First-principles data

Compound & Space group & Case & Functional & Remark & Result & experiment \\
\hline
AgAlSSe & Cc & - & MACE-MPA-0 (machine-learned potential) & - & cell volume per atom 23.6 A^3/atom & - \\
TiNbGe2Si2 & C2 & -1.6% biaxial strain in the (100) plane & revPBE & - & average DOS within approximately ±0.2 eV of the Fermi level 0.281 states/eV per atom & - \\
Ce2SnO6 & P-3m1 & - & PBEsol & - & G_Hill 69.92 GPa; VRH-averaged elastic modulus E 187.2 GPa; elastic modulus C11 285.1 GPa; elastic modulus C12 139.3 GPa; elastic modulus C13 160.6 GPa & - \\
Ga2Sb3P3As2 & Imm2 & - & PET-MAD-S 1.6 (machine-learned potential) & without LO-TO splitting & ω_max(Γ) 382 cm^-1 & - \\
epsilon-FeSi & P213 & at 2 GPa & PBE & without LO-TO splitting & ω_max(Γ) 472 cm^-1 & FeSi (cubic B20, P213) at ambient pressure: highest zone-centre phonon 436 cm⁻¹ (Raman scattering) \\
cobalt nickel titanium oxide (CoNiTi₂O₆) & R3 & ε_[0001] = +1.2%, uniaxial & HSE03 & not the ground state & magnetic moment per atom 0.50 μ_B/atom & - \\
La-Pt-In compound LaPtIn & P-62m & - & MACE-MPA-0 (machine-learned potential) & - & bulk modulus B0 82 GPa & - \\
ordered Hf₀.₇₅Ti₀.₂₅O₂ & I-42m & - & vdW-DF-cx & - & electron effective mass 2.92 mₑ & - \\
cubic SnHfO₃ & - & at p = 6 GPa & PBE & - & calculated direct gap Eg,dir 1.777 eV & - \\
ordered Ba₀.₅Sr₀.₅HfO₃ & Imm2 & at p = 20 GPa & vdW-DF-C09 & - & cell volume per atom 12.7 A^3/atom & - \\
zirconium titanium tin telluride (Zr₂TiSnTe₈) & P2/m & - & PBE+D3(BJ) & - & shortest Te nearest-neighbour distance 2.743 Å; distance from Te to its farthest first-shell neighbor 3.042 Å & - \\
β-copper(I) chloride & - & (0001) biaxial strain, ε = +1% & PW91 & without LO-TO splitting & ω_max(Γ) 240 cm^-1 & unstrained CuCl (F-43m): highest zone-centre phonon 166 cm⁻¹ (4.2 K, inelastic neutron scattering) \\